Calculated properties

r²SCAN predicts that Nb5Ni4P4 in I4/m has a density of 7.90 g/cm³, an energy above competing phases of -49 meV/atom, a cohesive energy of 5.87 eV/atom and a states at Fermi level of 0.41 per eV per atom.
r²SCAN gives the sulfur interstitial in Al7C3N3 in P63mc a change of the cell's net moment with one S atom added of 0.00 μB.
r²SCAN predicts that HgGaSbTe in Pmn21 has a shear modulus of 21 GPa and a Young's modulus of 54 GPa.
r²SCAN gives LaMg4Cu2 in P42/mnm a density of 4.09 g/cm³, an energy above competing phases of 28 meV/atom, a cohesive energy of 2.77 eV/atom and a states at Fermi level of 0.47 per eV per atom.
As measured, Mn3WO6 (R-3) has a volume of 11.96 Å³/atom (diffraction). r2SCAN+U+rVV10 predicts that Mn3WO6 in R3 has a volume of 11.4 Å³/atom.
In the lab, MgPt3 (Pm-3m) shows a formation enthalpy of -178 kJ/mol, or -0.4612 eV/atom (powder, 298 K, solution calorimetry in tin). r²SCAN gives L12 MgPt3 an energy of formation of -0.63 eV/atom.
Experimentally, SnO2 (P42/mnm) has a band gap of 3.5 eV (n-type electrode) and a band gap of 3.6 eV (0 K). HSE06 gives rutile SnO2 in P42/mnm a calculated least direct gap of 2.90 eV and a calculated band gap with spin-orbit coupling of 2.90 eV.
r²SCAN gives the La4AsTe3(010) surface in Cmmm a surface energy of 0.52 J/m2.
r²SCAN predicts that Ge3As2P in C2/m has an electronic permittivity by r2SCAN of 10.20.
r²SCAN predicts that Fe4Ir in I4/m has a net moment of 2.41 μB/atom.
HSE06+D3 predicts that Cu2ZnSiTe4 in I-42m has a volume of 25.5 Å³/atom.
RPBE predicts that the (110) surface of Cu2HfSn in Fm-3m (remark: on (110), with the saddle 0.13 eV below the gas) has a barrier to splitting gaseous H2O in RPBE of 0.00 eV.
r²SCAN gives YCr2Al20 in Fd-3m a density of 3.29 g/cm³, an energy above competing phases of 10 meV/atom, a cohesive energy of 3.75 eV/atom and a states at Fermi level of 0.42 per eV per atom.
r2SCAN+rVV10 gives the (31-1) surface of BiTeO4 in Cc a surface energy of 0.94 J/m2.
HSE06, as a correction to r2SCAN+rVV10 gives the Ruddlesden–Popper KLaTiO4(001) surface an ionisation energy by HSE06 of 4.78 eV and an electron affinity by HSE06 of 0.63 eV.
the study of a defect (r2SCAN, against HSE06's band edges) predicts that the lithium interstitial in chalcopyrite CuInSe2 in I-42d has a defect's formation energy in mid-gap, under the growth that favours it of 0.82 eV and an interstitial's formation energy in mid-gap, from its element of -1.15 eV.
r2SCAN+rVV10 gives the RbAlI3(10-2) surface in P21/c a surface energy of 0.13 J/m2.
r2SCAN+rVV10 predicts that Zr2Al3 in Fdd2 has a bulk modulus of 117 GPa.
r2SCAN+rVV10 predicts that the Sc6Pd7Al16(210) surface in Fm-3m has a surface energy of 1.75 J/m2.
an optimally tuned hybrid (PBE-based) gives α-Mg2GeO4 a tuned share of exact exchange at short range of 32.3 % and a spread of the Wannier function that it's tuned on of 0.91 Å².
HSE06 predicts that Sr24Nb15TeO64 in R3m has a calculated band gap of 2.14 eV.
In experiments on TlInSe2 (I4/mcm), the band gap is 1.22 eV (single crystal, 300 K, indirect). DD-r2SCANH with spin-orbit coupling predicts that tetragonal TlInSe2 has a calculated band gap of 1.38 eV.
r²SCAN gives LiTiO2 in I41/amd an energy of formation of -2.87 eV/atom.
r2SCANh predicts that LiLa20Ag3S32 in I-4 has a calculated band gap with spin-orbit coupling of 2.49 eV, a density of 5.17 g/cm³ and an energy above competing phases of 24 meV/atom.